* hcp palladium, -2% equibiaxial strain in (10-10): rev-vdW-DF2 (remark: doubtful) average Fermi velocity 2.389 10⁵ m/s
* SnPbSe2 (#160): rev-vdW-DF2 (remark: doubtful: the gap is so narrow that the bands may be inverted) hole effective mass m_h* harmonically averaged over directions 0.398 m0
* Bi3Te2Se (#156), -1.6% equibiaxial strain in (0001): PBE+D3(BJ) perpendicular strain ε_⊥ along the (0001) normal 1.832 %
* Ti5NiSnGe (Amm2): DFT (PBE) average volume per atom 17 Å³/atom
* ZrSi5C6 (#156): DFT (r2SCAN) average volume per atom 11 Å³/atom
* AuCdSb3 (I4mm): DFT-LDA (remark: doubtful) DOS near E_F (about ±0.2 eV) 0.517 states/eV per atom
* Al3YLa2O9 (#123), -0.75% equibiaxial strain in (001): DFT (PBEsol) conduction-band effective mass 0.49 m0
* β-tridymite SiO2 (P63/mmc): DFT (r2SCAN) computed minimum vertical band gap 5.917 eV; vs observed: SiO2 (P42/mnm): optical gap = 8.75 eV (single crystal, 290 K, optical absorption threshold)
* SnVSe4 (#164): rev-vdW-DF2 magnetic moment 0.2 μB/atom
* NiCoSi2 (#4), with the lattice vectors of RuNiSi2: DFT (PBEsol) DOS near E_F (about ±0.2 eV) 0.464 states/eV per atom
* Al8Co2TaTi (#44), +3% equibiaxial strain in (001): DFT (PBEsol) average volume per atom 15 Å³/atom
* Si3CO8 (#5): PBE+D3 conduction-band effective mass 0.84 m0
* ordered InGa0.5Al0.5O3 (#146), +1.2% [1-100] uniaxial strain: DFT (PBE) (remark: doubtful) hole effective mass m_h* harmonically averaged over directions 1.734 m0
* MnReS4 (P2/m): LAK magnetic moment 0.2 μB/atom
* PtIrSi2 (#11), +2% equibiaxial strain in (010): revPBE DOS near E_F (about ±0.2 eV) 0.195 states/eV per atom
* ordered WS0.5Se1.5 (#31), -2.25% equibiaxial strain in (001): PBE+D3(BJ) (remark: doubtful) static k value 13